At the AM05 level, tetragonal Mn2PtPd5 [P4/mmm, #123] shows a density of states within about 0.2 eV of the Fermi level of 1.020 states/eV per atom, a spin polarisation near the Fermi level of 3.03 % and a largest spin moment on one atom of 3.775 μB.
According to PBE0@PBE, trigonal CdGe2I6 [P-3m1, #164] (under biaxial strain of +3% in the (0001) plane, other dimensions fixed) has a calculated band gap of 3.34 eV.
At the PBE level, tetragonal TlIn2P3 [I-4m2, #119] shows a formation energy of -0.08 eV/atom.
According to vdW-DF, AuSbS2 [R3m] has a formation energy of -0.06 eV/atom.
At the PBE level, rhombohedral SrSm [R-3m, #166] (in the unit cell of CaSm) shows a net magnetic moment of 3.29 μB/atom.
At the PBEsol level, trigonal PbSi3C2Ge2 [P3m1, #156] shows a density of states within about 0.2 eV of the Fermi level of 0.175 states/eV per atom.
According to PBEsol, monoclinic CdAl4O7 [C2/c, #15] (+2.4% uniaxial deformation along [100]) has an energy relative to the unstrained cell of 2.258 meV/atom and a uniaxial stress, positive in tension of 2.519 GPa.
At the MACE-MPA-0 (machine-learned potential) level, WO3 [P-421m] shows an energy relative to the P4/ncc structure of 0.060 meV/atom.
At the LDA level, monoclinic ordered Ta0.5Nb0.5P [Pc, #7] ((001) plane strained biaxially by -0.75%) shows a volume of 15.2 Å³/atom.
At the PBE level, monoclinic Ba2H6CoO6 [P2_1/c, #14] ((010) plane strained biaxially by +1.2%) shows a largest spin moment on one atom of 2.440 μB, an energy relative to the unstrained cell of 0.606 meV/atom and a mean in-plane stress, positive in tension of 0.712 GPa.
At the PBE level, hexagonal NaNbS2 [P6_3/mmc, #194] ((10-10) plane strained biaxially by -1.2%) shows a lowest optical phonon at the zone centre (negative if imaginary) of 55.15 cm⁻¹.
According to PBE, Ba2HfO4 [I4/mmm] (at 4 GPa) has a mean electronic relative permittivity of 4.390.
According to LDA, tetragonal Mo2Ti3N5 [I4/mmm, #139] has a density of states within about 0.2 eV of the Fermi level of 0.527 states/eV per atom.
At the PBE level, hexagonal Ga6BSi2 [P-62m, #189] shows a density of 5.425 g/cm³, a mean distance to the nearest neighbour of 2.594 Å, a lattice constant a of 6.986 Å, a lattice constant c of 3.514 Å and a mean distance from the Ga site to its first shell of neighbours of 2.839 Å.
Measurements on YF3 (Pnma) at ambient pressure find a volume of 11.96 Å³/atom (diffraction). At the PBEsol level, YF3 [P-3m1] (at 12 GPa) shows a volume of 12.8 Å³/atom.
According to HSE06@PBE, trigonal ordered GaSe0.5S0.5 [P3m1, #156] has a calculated band gap of 1.90 eV.